Calculations on BaYFe2O5 [P4/mmm] with PBEsol+SOC yield a largest single-site spin moment (m<sub>max</sub>) of 3.005 μ_B and a maximum magnitude of the site-projected orbital moment of 0.037 μ_B.
Calculations on the ruthenium gallium chloride RuGaCl<sub>6</sub> [R-3] (ε<sub>biax</sub> = +3% in the (0001) plane, all other strains zero) with HSE06 yield a largest single-site spin moment (m<sub>max</sub>) of 0.818 μ_B, an energy relative to the unstrained structure of 9.011 meV per atom and an average in-plane stress (σ<sub>xx</sub> + σ<sub>yy</sub>)/2 (tensile > 0) of 2.100 GPa.
Calculations on the iron platinum fluoride FePtF<sub>6</sub> [R-3] with HSE06 yield a largest single-site spin moment (m<sub>max</sub>) of 4.175 μ_B.
With vdW-DF2, we obtain for VBr<sub>2</sub>I [Ama2] (magnetic configuration: parallel) a largest single-site spin moment (m<sub>max</sub>) of 1.921 μ_B.
Calculations on Au2CoGeS4 [Pmn21] (spins ferromagnetic) with HSE06 yield a largest single-site spin moment (m<sub>max</sub>) of 2.525 μ_B.
With PBEsol+SOC, we obtain for the manganese nickel oxide Mn<sub>2</sub>NiO<sub>8</sub> [P-3] (collinear up-up-down state) a largest single-site spin moment (m<sub>max</sub>) of 1.130 μ_B, a maximum magnitude of the site-projected orbital moment of 0.114 μ_B and a magnetic energy difference E − E(FM start) of -3.923 meV per Ni atom.
Calculations on PbMn2F6 [P-31m] (spins ferromagnetic) with optB88-vdW+U+SOC yield a largest single-site spin moment (m<sub>max</sub>) of 4.703 μ_B and a maximum magnitude of the site-projected orbital moment of 0.004 μ_B.
Calculations on C<sub>14</sub>H<sub>12</sub>CoN<sub>2</sub>O<sub>10</sub> [P-1] with SCAN (remark: doubtful: the run may have ended in a false, metastable or unconverged electronic or spin state) yield a largest single-site spin moment (m<sub>max</sub>) of 0.964 μ_B.
Calculations on the calcium nickel oxide Ca<sub>3</sub>NiO<sub>4</sub> [R-3c] with GAM yield a largest single-site spin moment (m<sub>max</sub>) of 1.264 μ_B.
Calculations on the calcium manganese oxide Ca<sub>2</sub>MnO<sub>3</sub> [Immm] with HSE06 yield a largest single-site spin moment (m<sub>max</sub>) of 4.557 μ_B.
Calculations on the thallium uranium fluoride TlUF<sub>6</sub> [R-3] with r2SCAN yield a largest single-site spin moment (m<sub>max</sub>) of 0.875 μ_B.
Calculations on the strontium cobalt fluoride SrCoF<sub>6</sub> [R-3m] with LDA+U yield a largest single-site spin moment (m<sub>max</sub>) of 3.498 μ_B.
Calculations on Eu<sub>3</sub>SnSeTe<sub>3</sub> [R3m] with r2SCAN yield a largest single-site spin moment (m<sub>max</sub>) of 6.950 μ_B.
With PBEsol+SOC, we obtain for the silver chromium tantalum sulfide Ag<sub>2</sub>Cr<sub>3</sub>TaS<sub>8</sub> [R-3m] (collinear up-up-down state) a largest single-site spin moment (m<sub>max</sub>) of 2.724 μ_B, a maximum magnitude of the site-projected orbital moment of 0.031 μ_B and an energy relative to the ferromagnetically initialized state of 23.94 meV per Cr atom.
Calculations on TlCoCl<sub>3</sub> (thallium cobalt trichloride) [P6<sub>3</sub>/mmc] (spiral magnetic structure, 90° turn angle) with WC yield a largest single-site spin moment (m<sub>max</sub>) of 2.374 μ_B and a ΔE with respect to the parallel-spin start of 48.06 meV per Co atom.
With r²SCAN+D3(BJ), we obtain for HfZrMoTiO<sub>8</sub> [P222] (+0.8% uniaxial deformation along [010]) a largest single-site spin moment (m<sub>max</sub>) of 1.191 μ_B, an energy relative to the unstrained structure of 0.634 meV per atom and a uniaxial stress (tension positive) of 2.334 GPa.
Calculations on the Sr-Mn-Bi compound SrMnBi<sub>2</sub> [I-4m2] with PBEsol yield a largest single-site spin moment (m<sub>max</sub>) of 3.752 μ_B. In experiments on SrMnBi2 (I4/mmm), the ordered moment is 3.75 μB (single crystal, for Mn, 10 K, single-crystal neutron diffraction).
With PBEsol, we obtain for the uranium copper arsenide UCuAs<sub>2</sub> [P4/nmm] (+1% (001) biaxial strain) (remark: doubtful: differences from other cells or methods may come from unequal k-meshes, smearings or other settings) a largest single-site spin moment (m<sub>max</sub>) of 1.828 μ_B.
Calculations on the manganese nickel zinc carbide Mn<sub>2</sub>NiZnC [P4/mmm] (magnetic configuration: parallel) with LDA yield a largest single-site spin moment (m<sub>max</sub>) of 1.934 μ_B.
With HSE06, we obtain for VCrO2 [R-3m] (spins parallel) a largest single-site spin moment (m<sub>max</sub>) of 3.434 μ_B.
Calculations on the hafnium vanadium oxide HfV<sub>3</sub>O<sub>6</sub> [R-3] (keeping the HfNb<sub>3</sub>O<sub>6</sub> lattice) with r2SCAN yield a largest single-site spin moment (m<sub>max</sub>) of 1.876 μ_B.
With r²SCAN+rVV10, we obtain for MnSbS<sub>2</sub>Br [C2/m] (ε<sub>biax</sub> = -3% in the (001) plane, all other strains zero) a largest single-site spin moment (m<sub>max</sub>) of 4.453 μ_B.
Calculations on the magnesium vanadium oxide MgV<sub>3</sub>O<sub>8</sub> [C2/m] with HSE06 yield a largest single-site spin moment (m<sub>max</sub>) of 0.970 μ_B.
Calculations on the lithium nickel lead oxide Li<sub>2</sub>NiPbO<sub>4</sub> [P2/m] with r2SCAN yield a largest single-site spin moment (m<sub>max</sub>) of 1.667 μ_B.